Calculated properties

PBEsol gives α-quartz SiO2 in P3121 (+2.4% biaxial strain in the (0001) plane) a low-frequency dielectric constant of 5. As measured, unstrained SiO2 (hexagonal, P3121) has a static permittivity of 4.5 (at 1 MHz). PBEsol predicts that half-Heusler titanium cobalt antimonide ((111) plane strained biaxially by -1%) has a low-frequency dielectric constant of 30. PBE+D4 predicts that w-boron nitride in P6₃mc ((0001) plane strained biaxially by -2.4%) has a computed electronic band gap of 4.9 eV. Measurements on unstrained BN (hexagonal (hBN), P63/mmc) find an optical gap of 5.9 eV (electron energy loss spectroscopy). PBEsol gives Ni3 Ta1 in I4/mmm (constrained to the Ni₃Fe lattice) a mean nearest-neighbor separation of 2.464 Å and an average distance from the Ta site to its 12 nearest neighbors of 2.465 Å.